Task: estimate the PBE result for AgCuBr2 [R3m, #160].
Answer: lowest ω_opt(Γ) (< 0 if imaginary) 21.74 1/cm

Q: What does PET-MAD-S 1.6 (machine-learned potential) give for the (0001) surface of dhcp Pd [P63/mmc] (6.8 Å film)?
A: The surface formation energy is 1.54 J/m².
In experiments on Pd (fcc, Fm-3m), the mean surface energy is 2.1 J/m².

Q: What does r2SCAN give for BaSrZrTiO6 [F-43m, #216] (remark: doubtful)?
A: The hole eff. mass (directional harmonic avg.) is 1.217 m_e.

Task: estimate the PBEsol result for NaScSTe (11-20) [R3m, #160] (film thickness 6.0 Å).
Answer: surface formation energy 0.72 J/m²

Task: estimate the PBEsol result for Co substituting for Mn in MnFeNi2 [P4/mmm] (25% Co).
Answer: N(E) within ~0.4 eV of E_F 1.048 states/eV per atom, spin polarization near the Fermi level -18.83 %, cell spin magnetic moment 26.85 Bohr magnetons and maximum spin magnetic moment on a single atom 3.131 Bohr magnetons

Q: What does PBE+D3(BJ) give for a nanosheet of MgCdCl4 [C2/m, #12] (layer number N = 1)?
A: The E_f is -1.56 eV/atom.

Q: What does PBEsol give for AlGa2As3 (010) [Cmc2_1, #36] (film thickness 3.5 Å)?
A: The E_vac − E_VBM is 5.43 eV.

Task: estimate the PBE+D4 result for h-BN-type MgO (11-20) (film thickness 5.2 Å).
Answer: E_vac − E_VBM 5.14 eV
Experimentally, MgO (Fm-3m) has an ionisation energy of 9.1 eV (UPS).

Task: estimate the r2SCAN+SOC result for rock-salt HfC (001) [Fm-3m, #225] (film thickness 7.0 Å).
Answer: N(E) within ~0.2 eV of E_F 0.142 states/eV per atom

Q: What does PBEsol give for wurtzite ZnTe [P63mc]?
A: The a-axis lattice constant is 4.280 Å, the c is 7.047 Å, the density ρ is 5.732 g/cm3, the average nearest-neighbor distance is 2.627 Å and the shortest interatomic distance d_min is 2.627 Å.
As measured, it has a = 4.31, c = 7.09 Å (hexagonal high-temperature form, high-temperature form, above 430 C). As measured, ZnTe (F-43m) has a density of 5.6 g/cm³.

Q: What does r2SCAN give for a neutral Hg monovacancy in MgHg2N2 [P-3m1, #164] (35-atom supercell, elemental reference states)?
A: The formation energy E_f is 0.91 eV.

Q: What does RPBE give for RuSeTe [Pmn2_1, #31]?
A: The hole eff. mass (directional harmonic avg.) is 0.627 m_e.

Task: estimate the vdW-DF-cx result for CaF2-type CoSi2 (111) (film thickness 9.2 Å).
Answer: calculated band-gap energy 0.00 eV

Q: What does PBEsol give for the (001) surface of rock-salt PbSe [Fm-3m] (12.3 Å film)?
A: The E_vac − E_VBM is 4.45 eV.

Task: estimate the WC result for YTaO4 [C2/m] (remark: doubtful: it includes the strain energy of another functional's geometry).
Answer: E_f -3.25 eV/atom
Measurements on YTaO4 (M' monoclinic, P2/c) find a formation enthalpy of -2067 kJ/mol (powder, 298 K, oxide melt solution calorimetry with literature oxide enthalpies).

Task: estimate the PBEsol result for the (11-20) surface of ilmenite NaBiO3 [R-3] (8.4 Å film).
Answer: electron affinity χ 5.93 eV